{"compound": "Ag9Cu", "space_group": "P4/mmm", "method": "r2SCAN meta-GGA", "volume per atom [Å3/atom]": 16.7}
{"compound": "TiNb7Al4C4", "space_group": "P3m1", "method": "PET-OMat-S (machine-learned potential)", "stiffness matrix element C44 [GPa]": 118.0, "polycrystalline Poisson's ratio ν (Hill average)": 0.235}
{"compound": "Nb2WSi3Ge3", "space_group": "C2", "method": "HSEsol", "polycrystalline transverse sound velocity [km/s]": 4.274, "elastic Debye temperature θD [K]": 575.0}
{"compound": "BaGd2PdO5", "space_group": "P4/mbm", "system": "(101) surface, 8.7 Å film", "method": "SevenNet-0+D3(BJ) (machine-learned potential)", "surface energy γ [J m-2]": 1.33}
{"compound": "Sr3PtPd8", "space_group": "C2/m", "method": "HSE06 hybrid DFT", "electronic DOS in a window of about ±0.4 eV centered on the Fermi energy [states/eV per atom]": 0.468}
{"compound": "FeCoPt4Ni2 (100) surface", "space_group": "I4/mmm", "system": "5.7 Å slab", "method": "HSE06 hybrid DFT", "remark": "doubtful: the cells may be in different spin or electronic states, so their differences needn't come from the stated change", "magnetization M [μB/atom]": 1.21}
{"compound": "Ba3Mn3Zn3Se8S", "space_group": "Cm", "system": "far pair", "method": "HSE06 hybrid DFT", "remark": "not the ground state", "a-axis lattice constant [Å]": 14.03, "lattice constant b [Å]": 12.36, "lattice parameter c [Å]": 10.38, "closest separation of the S atom pair [Å]": 4.768}
{"compound": "Ga4NPAs2", "space_group": "I-42m", "method": "r2SCAN meta-GGA", "calculated bandgap energy [eV]": 0.57}
{"compound": "orthorhombic AgCNS", "system": "point defect W_Ag, dopant: W, 25%", "method": "HSE06 hybrid DFT", "calculated highest occupied to lowest unoccupied eigenvalue gap [eV]": 0.000}
{"compound": "CaLaIr", "space_group": "Pnma", "method": "OFR2", "electronic DOS in a window of about ±0.4 eV centered on the Fermi energy [states/eV per atom]": 0.610}
{"compound": "WMoS2Te2", "space_group": "R3m", "system": "point defect Br_S (next to 3 Mo), 1/8 substitution", "method": "DFT-LDA", "remark": "doubtful: it includes the strain energy of another functional's geometry", "ΔE_sub [eV]": 0.91}
{"compound": "ZrPd9Sb2", "space_group": "P4/mmm", "system": "point defect V_Pd× (site 4 of 4), 24 atoms per supercell", "method": "AM05", "electronic DOS in a window of about ±0.4 eV centered on the Fermi energy [states/eV per atom]": 0.505}
{"compound": "Ni3Fe (110) surface", "space_group": "P4/mmm", "system": "7.0 Å slab", "method": "BEEF-vdW", "electronic DOS in a window of about ±0.2 eV centered on the Fermi energy [states/eV per atom]": 1.262, "spin polarization around the Fermi energy [%]": -70.92, "largest atomic spin magnetic moment [Bohr magnetons]": 2.965}
{"compound": "NbIr5Ga4", "space_group": "P4/mmm", "method": "SevenNet-l3i5 (machine-learned potential)", "volume per atom [Å3/atom]": 14.8}
{"compound": "NbSnS4", "space_group": "C2/m", "system": "2D form, 1 ML", "method": "r²SCAN+D3(BJ)", "cleavage energy Ecl [J m-2]": 0.36}
{"compound": "Ba3SiS4O", "space_group": "R3m", "method": "DD-r²SCANH", "median optical transition energy [eV]": 8.524}
{"compound": "Zr2CuSi4 (001) surface", "space_group": "Cmcm", "system": "3.7 Å slab", "method": "r2SCAN meta-GGA", "surface energy γ [J m-2]": 1.55}
{"compound": "Pt4SSe4Te3", "space_group": "Pm", "system": "2D form, 1 ML", "method": "r²SCAN+D3(BJ)", "mean nearest-neighbour distance [Å]": 2.535, "thickness excluding van der Waals radii [Å]": 8.458, "a-axis lattice constant [Å]": 3.790, "lattice constant b [Å]": 6.557}
{"compound": "Sr2PtAl (11-20) surface", "space_group": "R3m", "system": "6.5 Å slab", "method": "r2SCAN meta-GGA", "work function [eV]": 2.82}
{"compound": "Cu4Ag2PdIn3Sn2", "space_group": "Pm", "method": "DFT (PBEsol)", "electronic DOS in a window of about ±0.4 eV centered on the Fermi energy [states/eV per atom]": 0.367}
{"compound": "Al2PSb (110) surface", "space_group": "I-42d", "system": "6.2 Å slab", "method": "r2SCAN meta-GGA", "ionisation energy [eV]": 5.35}
{"compound": "wolframite-type nickel(II) molybdate", "system": "point defect Sb_Mo, 1/4 substitution", "method": "HSE06 hybrid DFT", "remark": "not the ground state", "calculated largest energy gap near the Fermi level [eV]": 1.285, "calculated highest occupied to lowest unoccupied eigenvalue gap [eV]": 0.770, "net spin magnetisation per cell [Bohr magnetons]": 7, "largest atomic spin magnetic moment [Bohr magnetons]": 1.709, "experiment": "undoped NiMoO4 (P2/c): band gap = 1.7 eV (polycrystal, 295 K, optical reflectance edge)"}
{"compound": "MgCu2SiS4", "space_group": "Pmn2_1", "system": "point defect Na_Mg, 1/4 substitution", "method": "DFT (PBEsol)", "remark": "doubtful", "net spin magnetisation per cell [Bohr magnetons]": 0.195, "largest atomic spin magnetic moment [Bohr magnetons]": 0.014}
{"compound": "La2Pd2SiAs", "space_group": "P-6m2", "system": "(11-20) surface, 10.7 Å film", "method": "r2SCAN meta-GGA", "calculated bandgap energy [eV]": 0.00}
{"compound": "Ti3CrN4", "space_group": "Cmmm", "method": "MACE-MPA-0 (machine-learned potential)", "volume per atom [Å3/atom]": 9.2}
{"compound": "Nb2WMo", "space_group": "P4/mmm", "system": "point defect C_i×, 32 atoms per supercell", "method": "DFT (PBEsol)", "electronic DOS in a window of about ±0.4 eV centered on the Fermi energy [states/eV per atom]": 0.603}
{"compound": "Co2Al5", "space_group": "P63/mmc", "system": "Au substituting for Al (next to 6 Al and 6 Co), 1 in 20", "method": "BEEF-vdW", "remark": "doubtful: the average over energy may be far from the value at the Fermi level itself, and can even change the other way", "electronic DOS in a window of about ±0.4 eV centered on the Fermi energy [states/eV per atom]": 0.391}
{"compound": "YScGe4", "space_group": "P2/c", "method": "HSE06 hybrid DFT", "electronic DOS in a window of about ±0.4 eV centered on the Fermi energy [states/eV per atom]": 0.324}
{"compound": "Fe2GaSi", "space_group": "P4/mmm", "system": "point defect In_Si, 1/8 substitution", "method": "PBEsol+DMFT", "max. long-lived d moment (PM state) [Bohr magnetons]": 0.424, "maximum equal-time d-shell moment [Bohr magnetons]": 1.697}
{"compound": "Co3Ni2Ag (11-20) surface", "space_group": "P-6m2", "system": "5.1 Å slab", "method": "DFT (PBEsol)", "mean nearest-neighbour distance [Å]": 2.383, "film thickness (nucleus to nucleus) [Å]": 4.476, "minimum nearest-neighbour distance [Å]": 2.323}
{"compound": "InGaWO6", "space_group": "P-421m", "system": "(100) surface, 9.4 Å film", "method": "r2SCAN meta-GGA", "surface energy γ [J m-2]": 1.06}
{"compound": "enargite-type Cu3SbS4", "method": "r²SCAN+SOC", "remark": "doubtful: the average over energy may be far from the value at the Fermi level itself, and can even change the other way", "electronic DOS in a window of about ±0.4 eV centered on the Fermi energy [states/eV per atom]": 0.208}